Simulation summary

HSE03+SOC gives Sr₂Lu₂Cu₂Se₃S₃ (#8) ([010] axis strained uniaxially by +3%) a computed minimum direct energy gap of 2.144 eV. DFT-PBEsol predicts that GaNbO₄ (gallium niobate) (#119) (constrained to the AlNbO₄ lattice) has a computed minimum direct energy gap of 2.211 eV. TM gives Cd6HgSe3Te4 (R3m) a computed minimum direct energy gap of 0.167 eV. hybrid DFT (HSE06) predicts that K2HgPbO4 (P2/m) has a computed minimum direct energy gap of 1.491 eV. HSE06+D3 gives ZnBr₂ (zinc bromide) (#164) a computed minimum direct energy gap of 4.660 eV. GW (G₀W₀@r2SCAN) predicts that Sr₂SiGeO₆ (#4) has a computed minimum direct energy gap of 6.902 eV. hybrid DFT (HSE06) predicts that MgCdSnS₃ (#156) has a computed minimum direct energy gap of 1.759 eV. DFT-PBEsol predicts that Cs₂K₂ZnP₂ (#166) ((11-20) plane strained biaxially by +1.5%, remaining dimensions unchanged) has a computed minimum direct energy gap of 1.167 eV. DFT-PBEsol gives ordered Ga₀.₂Al₀.₈N (#44) ([100] axis strained uniaxially by +1%) a computed minimum direct energy gap of 3.109 eV. r2SCAN+rVV10 gives Sn₃S₂Se₄ (#164) a computed minimum direct energy gap of 1.233 eV. hybrid DFT (HSE06) gives Ge5STe4 (C2/m) a computed minimum direct energy gap of 0.513 eV. evGW@r2SCAN gives hexagonal chromium disilicide a computed minimum direct energy gap of 0.877 eV. Experiment gives CrSi2 (P6222) a smallest direct gap of 0.67 eV (optical absorption). N12 predicts that Y₂C₃N₆ (#12) (biaxial ε_∥ = +1.2%, (001) plane) has a computed minimum direct energy gap of 2.715 eV. PBEsol+U predicts that Mg₂Be₃S₄Se (#44) has a computed minimum direct energy gap of 2.534 eV. evGW0@r2SCAN gives BSi₂As (#122) a computed minimum direct energy gap of 0.655 eV. MGGAC predicts that Sc3In3BN7 (R3m) has a computed minimum direct energy gap of 1.361 eV. M06-HF gives GaSiCN (#156) (constrained to the AlSiCN lattice) a computed minimum direct energy gap of 10.61 eV. hybrid DFT (HSE06) gives HgBe₄S₂Te₃ (#160) a computed minimum direct energy gap of 0.545 eV. r2SCAN+D3(BJ) predicts that CaAgTeCl (R-3m) has a computed minimum direct energy gap of 2.256 eV. DFT (r2SCAN) gives Ba₃GeO₅ (#215) a computed minimum direct energy gap of 2.913 eV. WC predicts that SnS (tin monosulfide) (#62) (uniaxial strain ∥ [001]: +2.4%, transverse dimensions constant) has a computed minimum direct energy gap of 0.759 eV. When unstrained SnS (orthorhombic layered Pmcn, Pnma) is measured, the smallest direct gap is 1.29 eV (300 K, polarised photoluminescence). hybrid DFT (HSE06) gives ordered Ga₀.₇₅Al₀.₂₅Sb (#8) a computed minimum direct energy gap of 1.017 eV. r2SCAN50 gives InGa₂Al₃Sb₆ (#156) ((11-20) plane strained biaxially by +2%, remaining dimensions unchanged) a computed minimum direct energy gap of 2.532 eV. DFT (r2SCAN) predicts that BaAlSiN3 (P21) has a computed minimum direct energy gap of 3.680 eV. DD-PBE0 gives Li2ZnGeS4 (I-42m) (on the lattice of Li2ZnGeSe4) a computed minimum direct energy gap of 3.318 eV. When unstrained Li2ZnGeS4 (β, monoclinic, Pc) is measured, the band gap is 3.49 eV. TASK gives Ga5N4P (Imm2) a computed minimum direct energy gap of 0.627 eV. hybrid DFT (HSE06) predicts that KBa₂TaO₅ (#71) has a computed minimum direct energy gap of 4.776 eV. vdW-DF3-opt2 gives GaSb (gallium antimonide) (under 3 GPa) (remark: doubtful: the gap is so narrow that the bands may be crossed or inverted) a computed minimum direct energy gap of 0.139 eV. As measured, GaSb (zincblende, F-43m) at ambient pressure has a band gap of 0.75 eV (300 K). hybrid DFT (HSE06) predicts that 3R-copper gallium oxide ([0001] axis strained uniaxially by -0.8%) has a computed minimum direct energy gap of 3.893 eV. Measurements on unstrained CuGaO2 (Pna21) find a band gap of 1.47 eV (powder, diffuse reflectance absorption edge). hybrid DFT (HSE06) predicts that TiSi₂C₃ (#156) (under 15 GPa) has a computed minimum direct energy gap of 1.778 eV. DFT-PBEsol gives GeSi₂ (#74) ((001) plane strained biaxially by -3%, remaining dimensions unchanged) (remark: doubtful: the gap is so narrow that the bands may be crossed or inverted) a computed minimum direct energy gap of 0.790 eV. DFT (r2SCAN) gives Ba2CaSbBr2Cl (P4/mmm) (on the lattice of Sr2CaSbBr2Cl) a computed minimum direct energy gap of 0.754 eV.